According to MACE-MPA-0 (machine-learned potential), CoPt [P4/nmm, #129] has a bulk modulus of 254 GPa.

At the r²SCAN+rVV10 level, VHf2SeS5 [Cm, #8] (at 1 GPa) shows a density of states within about 0.2 eV of the Fermi level of 0.192 states/eV per atom, a spin polarisation near the Fermi level of 89.30 % and a largest spin moment on one atom of 1.191 μB.

According to SCAN, ε-Bi2O3 (-3.6% biaxial strain in the (001) plane) has a calculated band gap of 2.14 eV. Measurements on unstrained Bi2O3 (α, monoclinic, P21/c) find a band gap of 2.8 eV.

At the HSE06+D3 level, In3GaSe3S [Cm, #8] shows a calculated smallest direct gap of 1.472 eV.

According to PET-OMat-S (machine-learned potential), In5Ga2As2Sb5 [R3m, #160] (remark: without LO-TO splitting) has a highest zone-center phonon of 201 cm⁻¹.

At the SCAN0 level, ordered Cd0.8Zn0.2Se [I-4, #82] (-1.2% biaxial strain in the (001) plane) shows a calculated band gap of 2.41 eV.

At the HSE06+D3(BJ) level, OsO2F4 [P6_1, #169] (+1.5% biaxial strain in the (0001) plane, other dimensions held) (remark: without LO-TO splitting) shows a highest zone-center phonon of 1072 cm⁻¹.

At the hybrid DFT (HSE06) level, GeIn2Te4 [I-4, #82] shows a lattice constant a of 6.510 Å, a lattice constant c of 12.41 Å, a density of 5.131 g/cm³ and a mean distance to the nearest neighbour of 2.829 Å.

According to DFT (r2SCAN), Fe3CoPd2 [C2/m, #12] has a density of states within about 0.2 eV of the Fermi level of 0.762 states/eV per atom, a spin polarisation near the Fermi level of -70.52 %, a shear modulus (Hill average) of 47.80 GPa, a Young's modulus (Hill average) of 131.4 GPa, a largest spin moment on one atom of 3.266 μB and a Poisson's ratio (Hill average) of 0.375.

At the DFT (r2SCAN) level, Zr6Al2PN [C2/m, #12] shows a mean distance from the Zr site to its first shell of neighbours of 2.375 Å.

At the DFT (r2SCAN) level, CsPbSb [P6_3mc, #186] shows an elastic constant C13 of 12.38 GPa, an elastic constant C33 of 31.29 GPa, an elastic constant C44 of 12.65 GPa, a Poisson's ratio (Hill average) of 0.269, a longitudinal speed of sound in a polycrystal of 2.407 km/s and a transverse speed of sound in a polycrystal of 1.353 km/s.

According to MACE-MPA-0 (machine-learned potential), MgMn4Se2Te3 [I-4m2, #119] has a lowest optical phonon at the zone centre (negative if imaginary) of 34.36 cm⁻¹.

According to N12, La2C2P4ClF [Pm, #6] has a formation energy of -0.78 eV per atom.

According to DFT (r2SCAN), YScSe [P4/nmm, #129] has a bulk modulus of 77 GPa.

At the mTASK level, WFeIr2 [P4/mmm, #123] (on the lattice of NbFeIr2) shows a density of states within about 0.2 eV of the Fermi level of 0.401 states/eV per atom, a mean Fermi velocity of 5.494 10⁵ m/s, a spin polarisation near the Fermi level of -30.32 % and a largest spin moment on one atom of 2.959 μB.

At the r²SCAN+rVV10 level, SnTiMoSe6 [P3m1, #156] (remark: doubtful) shows a lattice constant c of 18.43 Å.

At the DFT-PBEsol level, ZrSiO4 [Pmmm, #47] shows a volume of 10.5 Å³ per atom. As measured, ZrSiO4 (I41/amd) has a volume of 10.93 Å³/atom (diffraction).

At the MACE-MPA-0 (machine-learned potential) level, NbAl2 [P6_422, #181] shows a formation energy of -0.25 eV per atom.

At the DFT (r2SCAN) level, chalcopyrite CdSnAs2 (+1.5% biaxial strain in the (001) plane) shows a strain normal to the (001) plane of -1.760 %.

At the evGW0@r²SCAN level, MgHg2Pb2Se5 [I-4m2] shows a calculated band gap of 0.95 eV.

At the r²SCAN+rVV10 level, Mo2O2ICl7 [P1] (-0.75% biaxial strain in the (100) plane) shows an electron effective mass of 1.38 electron masses.

According to r²SCAN+D3(BJ), NbVBr6 [P-31m] has a density of 4.513 g/cm³, a mean distance to the nearest neighbour of 2.579 Å, a lattice constant a of 6.599 Å, a lattice constant c of 6.081 Å and a mean distance from the Br site to its 2 nearest neighbours of 2.588 Å.

According to MS2, BaScAlO4 [Imma] has a calculated band gap of 2.82 eV.

According to GW (G0W0 from r²SCAN), K3AlF6 [Fm-3m, #225] (+2% biaxial strain in the (001) plane) has a calculated band gap of 10.39 eV.

According to PET-OMAD-S+D3(BJ) (machine-learned potential), zinc-blende BN (+2.4% shear strain between [110] and [001]) has an energy relative to the unstrained cell of 4.229 meV/atom and a shear stress of 10.01 GPa.

At the hybrid DFT (HSE06) level, TiTa2NiSi4 [Pmm2, #25] shows a lowest optical phonon at the zone centre (negative if imaginary) of 92.24 cm⁻¹.

According to r²SCANh, N [P-1] (-0.75% uniaxial strain along [010]) has a calculated smallest direct gap of 8.704 eV. As measured, N2 (Pa-3) has an optical gap of 8.5 eV (film, 6 K, VUV absorption).

At the r²SCAN+rVV10 level, Mg2Ni3As [R-3m] (remark: doubtful: it includes the strain energy of another functional's geometry) shows a formation energy of -0.38 eV per atom.

At the DFT (r2SCAN) level, D019 Fe3Ge (spins up-down-up-down) (remark: doubtful) shows an energy relative to the parallel start of 220.5 meV per Fe atom.

At the vdW-DF-cx level, ordered CdSe0.75Te0.25 [Cm, #8] (-1.2% biaxial strain in the (100) plane) shows a hole mass (harmonic mean over directions) of 0.181 m_e, an energy relative to the unstrained cell of 1.794 meV/atom and a mean in-plane stress, positive in tension of -0.835 GPa.

According to PBEsol+D3(BJ), C4H15B11Br6Sn [P-1] has an electron effective mass of 0.99 electron masses.

At the HSE12s level, ZrTiSnS6 [R3] (+2% biaxial strain in the (0001) plane, other dimensions held) shows a calculated band gap of 1.19 eV.